DFT results

We ran EAM (force field) on tetragonal FePt2Ni (space group P4/mmm, #123) and found that its atomic volume is 12.7 Å³/atom. When L21 SnCuRh2 is calculated with SCAN, the atomic volume is 14.4 Å³/atom. When it is measured, the volume is 14.51 Å³/atom (diffraction). We ran r2SCAN meta-GGA on Ga2BP3 (space group P3m1) and found that its atomic volume is 17.3 Å³/atom. We ran r2SCAN meta-GGA on rhombohedral ordered Sn0.5Si0.125Ge0.375 (space group R3m, #160) and found that its atomic volume is 28.5 Å³/atom. We ran HSE06 hybrid DFT on tetragonal SnCd2LaGe (space group I4mm, #107) and found that its atomic volume is 25.1 Å³/atom. We ran HISS on Zn2SnSiAs4 (space group I-42m) and found that its atomic volume is 23.0 Å³/atom. We ran vdW-DF3-opt1 on orthorhombic Ca3GeO (space group Imma, #74) and found that its atomic volume is 20.3 Å³/atom. In the lab, Ca3GeO (Pm-3m) shows a volume of 21.14 Å³/atom (diffraction). We ran DFT-LDA on tetragonal Bi2MgSrRb2 (space group P-4m2, #115) and found that its atomic volume is 38.5 Å³/atom. When tetragonal ordered AgBr0.2I0.8 (space group I4/mmm, #139) (+2% biaxial strain in the (110) plane) is calculated with optB88-vdW, the atomic volume is 28.5 Å³/atom. We ran r2SCAN meta-GGA on orthorhombic Hg2Cd2MgTe5 (space group Imm2, #44) and found that its atomic volume is 35.1 Å³/atom. We ran PET-OMAD-S (machine-learned potential) on HfTiNbGa (space group Cmm2) and found that its atomic volume is 17.4 Å³/atom. When full-Heusler Co2MnGe is calculated with r2SCAN meta-GGA, the atomic volume is 11.5 Å³/atom.